Simulation summary

When cubic LiAg2Ga intermetallic (space group Fm-3m) is calculated with rSCAN, the volume per atom is 15.6 Å3/atom.
We ran PET-OMat-S (machine-learned potential) on ferroelectric LiO3Ta (space group R3c) and found that its volume per atom is 10.8 Å3/atom. When it is measured, the volume is 10.57 Å³/atom (293 K, diffraction).